Calculated properties

rhombohedral boron carbide by BEEF-vdW → formation enthalpy -0.04 eV atom⁻¹; vs experiment: formation enthalpy = -71.1 kJ/mol, or -0.147 eV/atom (298.15 K)
Li2GeO3 (Cmc21) by r²SCAN0 (remark: the highest polar mode's) → long-wavelength transverse optical (TO) phonon frequency 846 cm^-1
tetragonal Cu2 Rb2 S4 Ti1 (P4₂/mcm) by PBE+D3 → formation enthalpy -1.08 eV atom⁻¹
diamond (carbon), on the r2SCAN structure by DFT-PBEsol (remark: on the structure from r²SCAN) → electronic dielectric constant 5.88; vs experiment: electronic permittivity = 5.5 (diamond, 300 K)
cubic strontium fluoride (Fm3̄m) by DFT-PBEsol → polycrystalline shear modulus G 34.6 GPa, E_iso 89.7 GPa, Poisson's ratio (polycrystalline average) 0.295, elastic constant C11 126 GPa, elastic constant C12 46.5 GPa, elastic constant C13 46.5 GPa; vs experiment: shear modulus = 35 GPa (cubic, polycrystal, 293 K), Young's modulus = 89 GPa, Poisson's ratio = 0.29, C11 = 124 GPa, C12 = 45 GPa (single crystal)
cubic RuO₂ (ruthenium dioxide) (Pa3̄) by BLYP → elastic constant C33 429 GPa, elastic constant C44 149 GPa, elastic constant C66 149 GPa; vs experiment: C44 = 144 GPa (Brillouin scattering)
orthorhombic SmScO₃ (samarium scandate) (Pnma) by DFT-HSE06 → polycrystalline shear modulus G 90.3 GPa, E_iso 231 GPa, Poisson's ratio (polycrystalline average) 0.282, elastic constant C11 318 GPa, elastic constant C12 121 GPa, elastic constant C13 129 GPa
CsOH (Cmc21) by rev-vdW-DF2 → computed E_gap 3.82 eV
δ-molybdenum mononitride (P6₃mc) by BLYP → spin moment at the Mo site 0.00 μ_B
lawrencite (ferrous chloride) (R3̄m) by DFT-PBE → unit-cell parameter c 20.502 Å; vs experiment: a = 3.593, c = 17.58 Å (lawrencite, 298 K, X-ray diffraction)
hexagonal Au1 Ge1 Y1 (P6₃mc) by DFT-PBE → speed of sound for longitudinal waves 4.05 km s⁻¹, transverse sound speed c_T 2.22 km s⁻¹, θ_D 265 K; vs experiment: Debye temperature = 289 K (calorimetric, T^3 term of the low-temperature specific heat)
olivine lithium iron phosphate, on the r2SCAN+U structure by r²SCAN with its own U and V → spin moment at the Fe site 3.49 μ_B; vs experiment: ordered moment = 3.8 μB (olivine, for Fe, neutron diffraction)
cubic NaH (sodium hydride) (Fm3̄m) by HSEsol → computed lowest direct bandgap 5.72 eV
orthorhombic B6 Na3 O13 V1 (P2₁2₁2₁) by revPBE (remark: it relaxed far from the starting structure) → formation enthalpy -2.26 eV atom⁻¹
monoclinic Co1 Li3 Mn1 Ni1 O6 (C2) by vdW-DF3-opt2 (remark: without LO-TO splitting) → top zone-centre optical mode 577 cm^-1
α-Ce₃Al by MS2 → average volume per atom 25.6 A^3/atom; vs experiment: volume = 29.27 Å³/atom (diffraction)
Cr3Ir (Pm-3n) by optB88-vdW → average volume per atom 12.7 A^3/atom; vs experiment: volume = 12.85 Å³/atom (diffraction)
LaFe4Sb12 (Im-3) by r²SCANh (remark: perhaps far from converged in the k-mesh) → elastic constant C33 156 GPa, elastic constant C44 46.6 GPa, elastic constant C66 46.6 GPa
CaSiN2 (Pbca), on the r2SCAN structure by DFT-HSE06 → computed lowest direct bandgap 4.75 eV; vs experiment: optical gap = 4.16 eV (orthorhombic, approximate value, diffuse reflection spectrum)
ZrPt (Cmcm) by revTPSS → unit cell dimension a 3.386 Å, b-axis lattice constant 10.327 Å, unit-cell parameter c 4.302 Å
monoclinic NaB₃O₅ (sodium triborate) (P2₁/c) by DFT-PBEsol → unit cell dimension a 9.032 Å, b-axis lattice constant 11.081 Å, unit-cell parameter c 12.128 Å, unit-cell angle β 90.57 deg
rhombohedral Ca₂N (dicalcium nitride) (R3̄m) by DFT (LDA) → polycrystalline shear modulus G 16.8 GPa, E_iso 44.1 GPa, Poisson's ratio (polycrystalline average) 0.312, elastic constant C11 112 GPa, elastic constant C12 31.7 GPa, elastic constant C13 7.3 GPa
orthorhombic beryllium silicon nitride by r²SCANh → computed lowest direct bandgap 6.71 eV
orthorhombic Ge1 P4 Rb4 Se12 (Pca2₁) by rVV10 → formation enthalpy -0.52 eV atom⁻¹